Computed values

## rhombohedral K2CeI6 (space group R-3)
HSE06 results
computed bandgap energy: 1.96 eV

## monoclinic Zn4CrSe5 (space group Cm)
HSE06 results
computed bandgap energy: 0.69 eV

## rhombohedral RhCu (space group R-3m)
HSE06 results
computed bandgap energy: 0.00 eV

## rhombohedral trinickel tetraselenide (space group R-3m)
r²SCAN+rVV10 results
computed bandgap energy: 0.00 eV
measured: Ni3Se4 (C2/m): band gap 0 eV (metallic, no gap)

## monoclinic CoCrSe4 (space group C2/m)
HSE06 results
computed bandgap energy: 0.00 eV

## monoclinic bismuth selenide (space group C2/m)
HSE06 results
computed bandgap energy: 0.84 eV
measured: Bi2Se3 (tetradymite, R-3m): band gap 0.27 eV (298 K)

## orthorhombic bismuth arsenate (space group Pmn2_1)
r2SCAN results
computed bandgap energy: 3.70 eV

## monoclinic LaAgSe2 (space group P2_1/c)
HSE06 results
computed bandgap energy: 1.75 eV

## monoclinic Zn2NiWO6 (space group P2_1/c)
HSE06 results
computed bandgap energy: 3.60 eV

## monoclinic C10H5F5Fe (space group P2_1/m)
HSE06 results
computed bandgap energy: 4.90 eV

## triclinic YNbON2 (space group P1)
HSE06 results
computed bandgap energy: 2.32 eV

## monoclinic RbKHgCl4 (space group P2_1/m)
HSE06 results
computed bandgap energy: 4.11 eV

## tetragonal Sr4CaZn (space group P4/mmm)
r2SCAN results
computed bandgap energy: 0.00 eV

## orthorhombic Ba3SrIn (space group Pmma)
r2SCAN results
computed bandgap energy: 0.00 eV

## orthorhombic CsIrNbO6 (space group Imma)
HSE06 results
computed bandgap energy: 1.37 eV

## PrMn7O12 (space group R-3)
HSE06 results
remark: 4f levels left out
computed bandgap energy: 0.00 eV

## monoclinic Ba2Bi2O2Se3 (space group C2/m)
GW (G0W0 from r²SCAN) results
computed bandgap energy: 2.21 eV

## monoclinic C4H10INO (space group P2_1/c)
HSE06 results
computed bandgap energy: 5.61 eV

## orthorhombic USnS3 (space group Pnma)
HSE06 results
computed bandgap energy: 2.06 eV

## rhombohedral CeAg3F8 (space group R-3m)
r2SCAN results
computed bandgap energy: 0.00 eV

## HfZr3O8 (space group P-1)
HSE06 results
computed bandgap energy: 5.29 eV

## monoclinic Cs2RbTlO3 (space group C2/m)
HSE06 results
computed bandgap energy: 3.02 eV

## monoclinic C12H14AgF6N6P (space group C2/c)
r²SCAN+rVV10 results
computed bandgap energy: 2.16 eV

## Rh2PdSi2 (space group P4/mbm)
HSE06 results
computed bandgap energy: 0.00 eV